First-principles data

Compound & Space group & Case & Functional & Remark & Result & measured \\
\hline
rhombohedral NaInCl$_{3}$ & No. 146 & - & DFT-HSE06 & - & calculated direct band gap 3.57 eV; calculated SOC-corrected band gap 3.43 eV & - \\
tetragonal thallium indium telluride & - & - & DFT-HSE06 & - & calculated direct band gap 1.08 eV & - \\
tetragonal MgCdZn$_{2}$O$_{4}$ & No. 121 & - & DFT-r2SCAN & - & bulk modulus B$_{0}$ 131 GPa & - \\
cubic Nb$_{3}$P(211) surface & No. 223 & - & DFT-r2SCAN & - & surface formation energy 1.95 J/m^2 & - \\
CaBi2Se4 & R-3m & - & AMSET without the carriers' screening of phonons (r2SCAN's bands fitted to HSE06's, with spin-orbit coupling) & - & Fröhlich scattering fraction for electrons in the impurity-free crystal at 900 K 96 %; AMSET n-type PF_best/PF_worst at 900 K and the optimal doping for the best axis 34.8; n-type PF_max at 900 K (AMSET, best axis) 3.8 μW/(cm K²); electron conductivity σ$_{n}$ at 900 K (10¹⁹ electrons/cm³, AMSET) 28 S/cm; electron drift mobility μ computed using AMSET at a carrier density of 10¹⁹ cm⁻³ and 900 K 17 cm² V⁻¹ s⁻¹ & - \\
hexagonal YbGa$_{2}$ & No. 194 & - & DFT-r2SCAN & - & bulk modulus B$_{0}$ 65 GPa & - \\
MgCdTeS & P3m1 & - & r2SCAN+rVV10 & - & bulk modulus B$_{0}$ 47 GPa & - \\
B2 nickel monoaluminide & No. 221 & - & the RPA on the bulk modulus (on r2SCAN's orbitals) & - & RPA bulk modulus 152 GPa & bulk modulus = 166 GPa \\
chalcopyrite copper gallium selenide & - & temperature: 300 & Boltzmann equation in r2SCAN & - & avg. lattice thermal conductivity (LTC) at 300 K with the r2SCAN meta-GGA 8.3 W m⁻¹ K⁻¹; minimum principal component of κ$_{ph}$(300 K) from the BTE at the r²SCAN level 8.09 W m⁻¹ K⁻¹; ratio of maximum to minimum directional lattice thermal conductivity at 300 K from the Boltzmann transport equation with the r2SCAN functional 1.08; ⟨Γ/ω⟩ (phonon BTE, r2SCAN, 300 K) 1.69 %; relative coherence contribution to the lattice thermal conductivity at 300 K (BTE, r2SCAN) 1.62 % & - \\
orthorhombic MnV$_{2}$O$_{5}$ & No. 63 & - & DFT-r2SCAN & without scattering by spins & r2SCAN phonon thermal conductivity in the a direction at 300 K from Boltzmann transport theory 9.23 W m⁻¹ K⁻¹; lattice contribution to the thermal conductivity along b at 300 K (Boltzmann transport, r2SCAN meta-GGA) 9.39 W m⁻¹ K⁻¹; κ$_{L}$ along c at 300 K (r2SCAN-BTE) 9.80 W m⁻¹ K⁻¹; κ$_{L}$ (avg., isotopically pure, 300 K, r2SCAN-BTE) 9.48 W m⁻¹ K⁻¹; maximum directional lattice thermal conductivity at 300 K from the Boltzmann transport equation with r2SCAN 9.80 W m⁻¹ K⁻¹ & - \\
gadolinium zirconate pyrochlore & - & - & Meep, on r2SCAN with the gap of HSE06 & - & polarization extinction ratio (PER) of the wire grid at 193 nm 12.6 dB; pass-axis transmittance of the wire grid at 193 nm 26 % & - \\
orthorhombic BaPt & No. 63 & - & DFT-r2SCAN & - & average volume per atom 29.6 Å³/atom & BaPt (P63/mmc): volume = 30.01 Å³/atom (293 K, diffraction) \\
hexagonal Ti$_{3}$Rh$_{2}$In$_{3}$(10-10) surface & No. 189 & - & DFT-r2SCAN & - & surface formation energy 1.49 J/m^2 & - \\
ZrGe7O16 & Immm & - & DD-r2SCANH with spin-orbit coupling & - & calculated bandgap 4.96 eV & - \\
Zn3SeS2 & Cc & - & Boltzmann equation in r2SCAN & - & ratio of maximum to minimum directional lattice thermal conductivity at 300 K from the Boltzmann transport equation with the r2SCAN functional 1.16; minimum principal component of κ$_{ph}$(300 K) from the BTE at the r²SCAN level 16.58 W m⁻¹ K⁻¹; average frequency-normalised phonon broadening at 300 K at the r2SCAN level 1.5 %; directionally averaged lattice thermal conductivity κ$_{L}$ at 300 K from the r2SCAN phonon BTE 17.89 W m⁻¹ K⁻¹ & - \\
trigonal LiHfSe$_{2}$ & No. 164 & - & DFT-r2SCAN & - & density 7.20 g/cc; E$_{compound}$ − E$_{competing}$ phases 13 meV/atom; energy of cohesion 4.72 eV per atom; electronic density of states at the Fermi level N(E$_{F}$) 0.34 per eV per atom & - \\
orthorhombic LiCoSbO$_{4}$ & No. 74 & - & DFT-r2SCAN & - & bulk modulus B$_{0}$ 109 GPa & - \\
tetragonal ZrTaOs & No. 129 & - & DFT-r2SCAN & - & average volume per atom 17.9 Å³/atom & - \\
monoclinic La$_{2}$N$_{2}$S & No. 15 & - & perturbation theory (r2SCAN) & - & high-frequency dielectric constant ε$_{∞}$ used in the AMSET calculation 8.5 & - \\
cubic Mg$_{7}$Ga & No. 225 & - & DFT-r2SCAN & - & r2SCAN resistivity of a square wire of width 8 nm at 300 K, including any spin-orbit correction 19.0 μΩ-cm; r2SCAN Drude scattering time τ of electrons at 300 K, including any SOC correction 11.6 fs; phonon-limited resistivity at 77 K from the Ziman formula (r2SCAN, including any spin-orbit correction) 1.25 μΩ-cm; bare plasma frequency from the r2SCAN functional, after any correction for spin-orbit effects 7.59 eV; temperature coefficient of the phonon-limited resistivity at 300 K (r2SCAN, with any spin-orbit correction) 0.360 % per K; resistivity anisotropy ρ$_{max}$/ρ$_{min}$ 1.00 & - \\
cadmium germanium diphosphide chalcopyrite & - & - & a model fitted to full electron-phonon transport (PBEsol, on bands fitted to HSE06's, with spin-orbit coupling) & - & p-type PF_max (averaged over directions, model fitted to full electron-phonon matrix elements) 15 μW/(cm K²) & - \\
monoclinic LaY$_{3}$Sc$_{4}$O$_{12}$ & No. 6 & - & DFT-r2SCAN & - & bulk modulus B$_{0}$ 175 GPa & - \\
BaPd3Au2 & P6/mmm & (30-31) surface & DFT-r2SCAN & - & surface formation energy 1.14 J/m^2 & - \\
two-layer pseudowollastonite (CaSiO3) & C2/c & temperature: 300 & Boltzmann equation in PET-MAD, on a structure that the potential relaxed and DFT didn't & - & directionally averaged lattice contribution to the thermal conductivity at 300 K (MLFF + BTE) 1.51 W m⁻¹ K⁻¹; largest eigenvalue of the κ$_{l}$ tensor at 300 K (MLIP + BTE) 1.60 W m⁻¹ K⁻¹; phonon thermal conductivity κ$_{ph}$ in the direction where it is lowest, from the Boltzmann equation with an ML potential at 300 K 1.39 W m⁻¹ K⁻¹; max-to-min anisotropy ratio of the phonon thermal conductivity at 300 K from BTE calculations with a machine-learned force field 1.15; κ$_{L}$,avg (300 K, isotopically pure, BTE, MLIP) 1.52 W m⁻¹ K⁻¹; average phonon broadening relative to mode frequency at 300 K from the BTE with a machine-learning force field 7.32 % & CaSiO3 (wollastonite, P-1): thermal conductivity = 2.6 W/(m K) (ceramic) \\
PdIn & Pm-3m & (111) surface & DFT-r2SCAN & - & surface formation energy 1.01 J/m^2 & - \\
orthorhombic LiAg$_{3}$O$_{2}$ & No. 72 & - & DFT-r2SCAN & - & average volume per atom 14.0 Å³/atom & volume = 14.10 Å³/atom (diffraction) \\
orthorhombic TbCrGeO$_{5}$ & No. 55 & - & r2SCAN+DMFT at 600 K with no U on the anions & 4f levels left out & photon energy at which an insulator's DMFT absorption coefficient reaches 5 μm⁻¹ 3.5 eV; solar absorptance α$_{s}$ of the 200 nm insulating film (DMFT) 9 %; optical absorption coefficient α at λ = 633 nm (DMFT) 0.0 per μm; reflectance at a wavelength of 633 nm from dynamical mean-field theory 14 %; paramagnetic-phase gap from DMFT optics 2.2 eV & - \\
Mn3Ni9Ga4 & P4/mmm & - & DFT-r2SCAN & - & maximum local magnetic moment 3.62 μB; magnetisation μ$_{0M}$ 0.95 T; absolute value of the spin polarization at E$_{F}$ 0.00 %; energy of the lowest non-ferromagnetic order relative to the ferromagnetic state 24 meV per magnetic atom & - \\
Ru5Rh4 & I4/mmm & - & r2SCAN+rVV10 & - & magnetization M 0.00 μ_B/atom & - \\
orthorhombic Ca$_{3}$Mg$_{4}$In$_{4}$ & No. 71 & - & DFT-r2SCAN & - & electrical resistivity due to phonon scattering at 300 K in the direction of highest conductivity (r²SCAN plus any spin-orbit coupling correction) 25.64 μΩ-cm & - \\
rhombohedral Li$_{6}$CuIn$_{12}$ & No. 148 & - & r2SCAN+rVV10 & - & magnetization M 0.00 μ_B/atom & - \\
Ag3TaTe2Se2 & Cmm2 & - & DFT-HSE06 & - & calculated bandgap 1.97 eV & - \\